Computed values

According to r2SCAN, NiAs-type titanium monosulphide has a minimum optical phonon frequency ω_min at the Γ point (imaginary modes negative) of 244.8 cm^-1.

At the LDA level, NbTi4N5 (R-3m, no. 166) ([0001] axis strained uniaxially by +1.5%) shows a density of states within about 0.2 eV of the Fermi energy of 0.394 states/eV per atom, a total energy per atom referenced to zero strain of 2.599 meV per atom and a σ_uniaxial (tensile > 0) of 6.142 GPa.

According to HSE06@PBE, Ba2InSbSe5 (Cmc21) (+3% biaxial strain in the (001) plane) has a calculated bandgap energy of 1.16 eV. Measurements on unstrained Ba2InSbSe5 (Cmc21) find a band gap of 1.92 eV (powder).

According to PBEsol+U, Ti2BiKO6 (C2/m, no. 12) has a hole effective mass (harmonic mean over directions) of 0.710 m_0.

According to PBE+U, CrPS4 (chromium phosphorus tetrasulfide) (C2/m, no. 12) (in the ferromagnetic phase) has a largest single-site spin moment (m_max) of 2.990 μ_B. Experiment gives CrPS4 (C2/m) an ordered moment of 2.8 μB (for Cr, give or take 0.1, at 3 K, by neutron diffraction, on a powder).

At the PBEsol level, Ge3Si5 (Amm2) (+2% biaxial strain in the (100) plane) shows a cell volume per atom of 21.6 Å³ per atom.

According to PBEsol, LaNbO4 (lanthanum orthoniobate) (P-4m2, no. 115) has a formation enthalpy of -2.90 eV/atom.

According to HSE06, PbZnS2 (P-6m2, no. 187) has a calculated minimum direct band gap of 0.997 eV.

At the PBE level, YBi2O4Cl (P4/mmm) (+1.5% uniaxial strain along [001]) (remark: without LO-TO splitting) shows a highest phonon wavenumber at q = 0 (without LO–TO splitting) of 518 cm^-1.

According to PBE+D3(BJ), WMo3S6Se2 (P3m1) (+3% biaxial strain in the (0001) plane) has a strain perpendicular to the (0001) plane of -1.057 %.

At the PBEsol level, InScN2 (R-3m, no. 166) (pressurized to 6 GPa) shows a calculated bandgap energy of 1.87 eV.

At the r2SCAN level, PdPtSi2 (Pmn21, no. 31) (pressurized to 12 GPa) shows an a of 3.461 Å, a b of 5.492 Å, a cell length c of 5.934 Å, a calculated density of 10.53 g/cc, a ⟨dNN⟩ of 2.404 Å and a distance from palladium to the closest atom in its first coordination shell of 2.397 Å.

At the MACE-MPA-0 (machine-learned potential) level, Sr2TiNbO6 (P4/mmm) (+1.5% biaxial strain in the (001) plane) shows a cell volume per atom of 13.2 Å³ per atom.

According to PBE+D3(BJ), GaInSe2 (P-6m2, no. 187) has a calculated bandgap energy of 0.49 eV.

According to SCAN, AlRe2 (I4/mmm, no. 139) (remark: doubtful: it includes the strain energy of another functional's geometry) has a formation enthalpy of -0.36 eV/atom.

At the GW (G0W0@PBE) level, SrHfS3 (strontium hafnium sulfide) (P4mm, no. 99) shows a calculated bandgap energy of 1.51 eV.

According to PBE, VNbO4 (P21) (spins alternating (001) planes) has a density of states within about 0.4 eV of the Fermi energy of 0.504 states/eV per atom, a largest single-site spin moment (m_max) of 1.528 μ_B and a relative energy vs. FM start of 116.4 meV per V atom.

At the r2SCAN+rVV10 level, AlTaO4 (aluminum orthotantalate) (I-4m2, no. 119) (lattice fixed to that of ScTaO4) shows a calculated bandgap energy of 2.90 eV.

At the mBJ level, Cu2ScGaO4 (P-3m1) shows an average electron effective mass of 0.57 m_0.

According to PBE, SiGe3 (P3m1, no. 156) (-0.75% isotropic strain within the (0001) plane) has a cell volume per atom of 22.6 Å³ per atom.

According to r2SCAN, Ti2SnCaO6 (Amm2, no. 38) (remark: doubtful: it includes the strain energy of another functional's geometry) has a formation enthalpy of -3.00 eV/atom.

According to PBEsol, PbCuKN2 (P-4m2, no. 115) has a density of states within about 0.2 eV of the Fermi energy of 0.719 states/eV per atom.

At the r2SCAN level, anti-CdCl2-type dicesium oxide (pressurized to 0.5 GPa) shows a volume strain εV of -4.803 %.

At the PET-MAD-S 1.6 (machine-learned potential) level, Ti2ZrTaSi4 (Pmmm, no. 47) shows a formation enthalpy of -0.42 eV/atom.